formula	space group	system	measured	method	remark	result
rhombohedral ZnSiN2	R3m	(11-20) surface, 7.7 Å thick layer	-	PBEsol	-	ionization energy 5.57 eV
GeSi2	Pm	-	-	PBE0	-	calculated widest band gap in the vicinity of the Fermi level 1.807 eV; calculated electronic gap between occupied and empty levels 1.807 eV
orthorhombic ordered NiGe0.25Si0.75	Amm2	Al_Si (6-fold site), dopant: Al, 16.7%	-	SCAN	-	electronic density of states near the Fermi level (within about 0.4 eV) 0.217 states/eV per atom
orthorhombic AlLiO2	Pna21	-	AlLiO2 (P41212): volume = 10.52 Å³/atom (diffraction)	r2SCAN	-	V/N 10.0 Å3/atom
monoclinic SrSO3	P21/m	Li_i^×, 30-atom simulation cell	-	PBEsol	-	maximum host-atom displacement 0.254 Å
monoclinic WNbS2Se2	Cm	two-dimensional (2D) nanosheet, 1 ML	-	optB88-vdW	doubtful	work function 6.00 eV
rhombohedral GaInO3	R32	N_O (next to 2 Ga), 1 out of 24	-	PBEsol	-	total magnetization of the cell 1 Bohr magnetons; largest atomic spin magnetic moment 0.559 Bohr magnetons
tetragonal CuLiO	I4/mmm	-	a = 8.514, c = 3.809 Å (diffraction)	PBE	-	length of lattice vector a 8.512 Å; cell length c 3.872 Å
wurtzite GaP	P63mc	(10-10) surface, 10.1 Å thick layer	GaP (F-43m): electron affinity = 4 eV (300 K)	PBE	-	electron affinity 3.79 eV
orthorhombic Ni3CoSi8	Pmmm	-	-	PBEsol	-	length of lattice vector a 3.787 Å; unit cell dimension b 5.354 Å; cell length c 7.570 Å
monoclinic CoIrSi2	P21	(001) surface, 4.6 Å thick layer	-	revPBE	doubtful: it includes the strain energy of another functional's geometry	surface energy γ 1.52 J m⁻²
orthorhombic ordered W0.5Mo0.5GeSi	Amm2	(010) surface, 4.6 Å thick layer	-	revPBE	-	electronic density of states near the Fermi level (within about 0.2 eV) 0.691 states/eV per atom
orthorhombic LiGe2N3	Cmc21	Va_N^× (3-fold site), 36-atom simulation cell	undoped LiGe2N3 (Cmc21): band gap = 4.16 eV	HSE06	-	calculated widest band gap in the vicinity of the Fermi level 1.357 eV; calculated electronic gap between occupied and empty levels 1.074 eV; total magnetization of the cell 1 Bohr magnetons; largest atomic spin magnetic moment 0.116 Bohr magnetons
Zr2AlN	P63/mmc	(10-10) surface, 8.4 Å film	-	AM05	-	electronic density of states near the Fermi level (within about 0.2 eV) 0.681 states/eV per atom
trigonal Ge3C	P3m1	Ga_Ge (next to 4 Ge), 1 out of 27	-	PBE	-	electronic density of states near the Fermi level (within about 0.4 eV) 0.202 states/eV per atom
monoclinic ordered CdS0.625Se0.375	Pm	-	-	LDA	-	length of lattice vector a 6.768 Å; unit cell dimension b 4.147 Å; cell length c 14.38 Å
rhombohedral ordered In0.5Ga1.5C3N6	R3	-	-	PBEsol	-	density 3.530 g cm⁻³; average nearest-neighbour interatomic distance 1.381 Å; length of lattice vector a 5.718 Å; cell length c 28.12 Å; mean Ga–neighbor distance (6 nearest neighbors) 2.073 Å; mean In–neighbor distance (6 nearest neighbors) 2.211 Å
orthorhombic AgLi2Cl3	Immm	Cl_i^×, vs. pure elements, 30 atoms/cell	-	SevenNet-l3i5+D3(BJ) (machine-learned potential)	-	defect formation enthalpy ΔHf 0.53 eV
monoclinic ordered Si0.5Ge2.5N4	Cc	S_N (site 6 of 8), 1 out of 16	-	PBE+D3(BJ)	doubtful: it includes the strain energy of another functional's geometry	substitution energy 2.16 eV
monoclinic V2Nb5	C2/m	-	-	PET-OMat-S (machine-learned potential)	without LO-TO splitting	highest-frequency Γ mode without LO–TO splitting 210 cm⁻¹
TiSi	-	(010) surface slab, ≈8 Å thick, Ti → W substitution at the outermost Ti sites	-	PBE	-	work function 4.27 eV
Zr4Co4Bi3Sb	P-43m	-	-	PBE	-	birefringence Δn (ne − no) 0.000
gamma-GaSe	-	Ga_Se^× (site 1 of 2), Ga-rich environment, 28 atoms per supercell	-	PBE+D3	doubtful: it includes the strain energy of another functional's geometry	defect formation enthalpy ΔHf 1.75 eV
In3PAsSb	Imm2	(100) surface, 8.9 Å film	-	r2SCAN	-	electron affinity 3.97 eV